HRbS (P2_1/m, #11) was studied in DFT (PBEsol), where its mean atomic volume equals 25.5 Å³ per atom. AuCdNiSr (R3m, #160) (+1.5% (11-20) biaxial strain) was studied in SevenNet-l3i5 (machine-learned potential), where its lowest optical-branch frequency at the BZ center (negative for an imaginary mode) equals 68.65 cm-1. BaK2O2 (P-3m1, #164) was studied in HSE06 hybrid DFT, where its mean atomic volume equals 21.8 Å³ per atom. Within HLE17, MnCo2Ga3 (P4/mmm) is found to have a density of states N(E) averaged over approximately EF ± 0.2 eV of 0.576 states/eV per atom, an electron spin polarization in an energy window around EF of -11.58 % and a largest on-site spin moment of 3.540 Bohr magnetons. Within LAK, AgTi (Pmma, #51) (+2.4% biaxial strain in (010), no Poisson relaxation) is found to have a density of states N(E) averaged over approximately EF ± 0.2 eV of 0.715 states/eV per atom, a mean Fermi velocity ⟨vF⟩ of 3.983 10⁵ m/s, an electron spin polarization in an energy window around EF of 0.18 % and a largest on-site spin moment of 1.060 Bohr magnetons. NPPt (P2_13, #198) was studied in MACE-MPA-0 (machine-learned potential), where its mean atomic volume equals 12.8 Å³ per atom. Within DFT-LDA, ordered Sc0.5In0.5N (Pmmm, #47) is found to have a mean atomic volume of 11.5 Å³ per atom. Within DFT (PBEsol), CGaMo2 MAX phase (P6_3/mmc, #194) (ε_[1-100] = -1%, uniaxial) is found to have a density of states N(E) averaged over approximately EF ± 0.2 eV of 0.545 states/eV per atom, an elastic strain energy of 0.909 meV per atom and a uniaxial stress (tension positive) of -2.296 GPa. Sc3In3Sn2GeAl3 (P-1) was studied in rev-vdW-DF2 (remark: doubtful: it includes the strain energy of another functional's geometry), where its alloy formation enthalpy from the Pmmm parent compounds ScInSnAl and ScInGeAl equals 5.200 meV per atom. Within r2SCAN+D3(BJ)-ATM, Al2Ga2O8Si (C2/m, #12) is found to have a ⟨ε∞⟩ of 3.179 and a static refractive index n(0) averaged over directions of 1.783. Within r2SCAN meta-GGA, Mo2NbTi (Pm, #6) is found to have a mean atomic volume of 16.3 Å³ per atom. Cu2SSe3SiSr (P1, #1) was studied in HSE06 hybrid DFT, where its theoretical band gap equals 2.20 eV. Within MS0, Mg5S3SeTe (Imm2, #44) ([100], [010] shear strain component = +6.75%) is found to have a theoretical direct band gap of 2.723 eV. Within Stillinger-Weber (force field), CdHgSTe (R3m, #160) is found to have a mean atomic volume of 29.0 Å³ per atom. TiW2O8 (P-3m1) was studied in PET-OMat-S+D3(BJ) (machine-learned potential) (remark: doubtful: the cell is unstable against strain in DFT), where its Hill-averaged shear modulus GH equals 10.66 GPa, its E_VRH equals 29.74 GPa, its C11 equals 118.9 GPa, its C12 equals 63.20 GPa, its C13 equals 27.22 GPa and its C33 equals 39.90 GPa. AlCoIrNi (Pmmm, #47) was studied in DFT (PBEsol), where its bulk elastic modulus equals 216 GPa. Mg2Cd3Se5 (I-4m2) (+1% biaxial strain in the (001) plane, other dimensions held) was studied in DFT (PBEsol) (remark: doubtful), where its ⟨ε∞⟩ equals 6.340 and its static refractive index n(0) averaged over directions equals 2.518. Mo2S4Te2W (Cm, #8) (ε_[010] = -1%, uniaxial) was studied in PET-OMat-S+D3(BJ) (machine-learned potential), where its lowest optical-branch frequency at the BZ center (negative for an imaginary mode) equals 78.79 cm-1. B2CSe (I-42d, #122) was studied in DD-r2SCANH, where its theoretical direct band gap equals 1.720 eV. AlInLi2S4 (I-4, #82) was studied in r2SCAN+D3(BJ), where its ε(0) equals 7.0. Within HSE06 hybrid DFT, L12 CoNi3 (+2.4% biaxial strain in (001), no Poisson relaxation) (remark: doubtful: the cells may be in different spin or electronic states, so their differences needn't come from the stated change) is found to have a lowest optical-branch frequency at the BZ center (negative for an imaginary mode) of 191.6 cm-1. Experimentally, unstrained TiN (phase not stated) has a band gap of 0 eV (metallic, no gap). TiN (P-62m) (on the lattice of TiO) was studied in HSE06 hybrid DFT, where its theoretical band gap equals 0.00 eV. Within HSE06 hybrid DFT, HgPb3Se3Te (R3m, #160) is found to have a theoretical direct band gap of 0.992 eV. When AuKNa2O2 (Pnnm) is measured, the volume is 18.71 Å³/atom (diffraction). AuKNa2O2 (Pnnm, #58) was studied in SevenNet-l3i5 (machine-learned potential), where its mean atomic volume equals 18.9 Å³ per atom.